CrS (chromium monosulfide) (No. 194) (using the CrSe cell parameters) was studied in r2SCAN, where its softest optical mode frequency at q = 0 (negative if unstable) equals 82.63 cm⁻¹.

BaSr3Pd4Ag2 (C2) was studied in AM05, where its calculated energy band gap equals 0.00 eV.

Bi2 Cd1 Eu2 (No. 36) was studied in PBEsol, where its D(E) averaged from about 0.2 eV below to about 0.2 eV above E_F equals 1.172 states/eV per atom, its spin polarization near E_F equals 96.75 % and its largest single-site spin moment (m_max) equals 6.898 μ_B.

Within PBEsol, Lu3Ni2Au (P4/mmm) is found to have a bulk modulus B_0 of 106 GPa.

B4 Nb3 (No. 71) ((100) in-plane biaxial strain of -2.4%) was studied in HISS, where its atomic volume equals 9.9 A^3/atom. Experimentally, unstrained B4 Nb3 (Immm) has a volume of 10.97 Å³/atom (diffraction).

Within WC, In5 Sr1 (No. 216) is found to have a calculated energy band gap of 0.00 eV.

Ba1 In2 P2 (No. 194) was studied in LDA, where its formation enthalpy equals -0.65 eV atom⁻¹.

Within r2SCAN+rVV10, Co2 Fe1 Ru1 Sc2 Zr2 (No. 107) ((001) in-plane biaxial strain of +2.4%) is found to have an atomic volume of 16.2 A^3/atom.